DFT results

* MnO2 (R-3m): r2SCAN+U+rVV10 atomic volume 10 Å³ per atom; vs lab value: MnO2 (P42/mnm): volume = 9.25 Å³/atom (diffraction)
* AlCu2Sr (R3m): r²SCAN atomic volume 22 Å³ per atom
* Pt3CaAs (I4mm): r²SCAN atomic volume 18 Å³ per atom
* Pt2Rh3La (P6/mmm): r²SCAN atomic volume 18 Å³ per atom
* RaZnO2 (P3121): r²SCAN atomic volume 18 Å³ per atom
* Li3PuSb2 (P-3m1): r²SCAN atomic volume 22 Å³ per atom
* InNi4Sb12 (Im-3): r²SCAN atomic volume 23 Å³ per atom
* melilite-type Be2Pr2SiO7: r²SCAN atomic volume 12 Å³ per atom
* CuAgRb2Cl4 (Fddd): r2SCAN+rVV10 atomic volume 28 Å³ per atom
* Cs3AuF6 (P4/mnc): r²SCAN atomic volume 23 Å³ per atom
* Al2Sc5Sb (I4/mcm): r²SCAN atomic volume 22 Å³ per atom
* FeTeSe (P2/m): r²SCAN atomic volume 23 Å³ per atom
* Tl2CsAsO4 (Imm2): r²SCAN atomic volume 22 Å³ per atom
* Ti4GeSb7 (Pm): r²SCAN atomic volume 21 Å³ per atom
* TiCrY2O6 (P2_1/c): r2SCAN+U atomic volume 11 Å³ per atom
* C12H32O22Yb2 (P-1): r2SCAN+rVV10 atomic volume 8 Å³ per atom; vs lab value: volume = 8.94 Å³/atom (100 K, diffraction)
* BaRhSn5 (P4/mmm): r²SCAN atomic volume 26 Å³ per atom
* HgTl4Cl6 (P4/mnc): r2SCAN+rVV10 atomic volume 28 Å³ per atom
* MnAc6Si2S14 (P3): r2SCAN+rVV10 atomic volume 25 Å³ per atom
* Cs2PtU3O12 (R-3m): r²SCAN atomic volume 18 Å³ per atom
* CuSbBO5 (C2/c): r2SCAN+U atomic volume 10 Å³ per atom
* Cu2YbSr2O4Cl2 (I4/mmm): r²SCAN atomic volume 15 Å³ per atom
* PuMgPbO6 (P-31c): r²SCAN atomic volume 13 Å³ per atom
* Tl4Zn3F10 (I4/mmm): r²SCAN atomic volume 15 Å³ per atom